- Fe₅Mn₃ in Im3̄m, no. 229: PBEsol density of states within about 0.2 eV of the Fermi energy 1.222 states/eV per atom, degree of spin polarisation around E_F 52.77 %, maximum local spin moment 2.109 μB
- ZnSb in Pbca, no. 61, fixed CdSb cell: PBE density of states within about 0.4 eV of the Fermi energy 0.105 states/eV per atom
- Ge2SiC in P3m1, at 0.5 GPa: LDA average volume per atom 15.4 A^3/atom
- Pb2ZrSnSe6 in Cm: PBEsol m_e* 0.50 mₑ
- Hg₂Cd₃S₄Se in R3m, no. 160: revPBE+D3(BJ) (remark: without LO-TO splitting) top zone-centre optical mode 296 cm-1
- NiFe in R3̄m, no. 166: PW91 magnetic moment 1.66 Bohr magnetons per atom; vs experiment: Fe0.5Ni0.5 (alloy, Fm-3m): saturation moment per atom = 1.69 μB (experimental value quoted from Swartzendruber et al.)
- ZrHfPb₂O₆ in P4/mmm, no. 123, at 16 GPa: HSE06@PBE calculated band-gap energy 3.48 eV
- Pd₄PtFe₃ in P4/mmm, no. 123: PBEsol density of states within about 0.2 eV of the Fermi energy 0.804 states/eV per atom, degree of spin polarisation around E_F -53.81 %, maximum local spin moment 3.042 μB
- Sn₃La in Pm3̄m, no. 221, fixed LaPb₃ cell: PBEsol (remark: doubtful) density of states within about 0.2 eV of the Fermi energy 0.612 states/eV per atom, Fermi velocity averaged over the Fermi surface 5.560 10⁵ m/s
- HfSi5N8 in I-4: PBE average volume per atom 10.7 A^3/atom
- RuN in P6̄2m, no. 189, fixed TaN cell: r2SCAN density of states within about 0.2 eV of the Fermi energy 0.800 states/eV per atom, degree of spin polarisation around E_F -7.15 %, maximum local spin moment 1.150 μB
- TiZr₅N₆ in P3̄m1, no. 164: PBE calculated band-gap energy 0.00 eV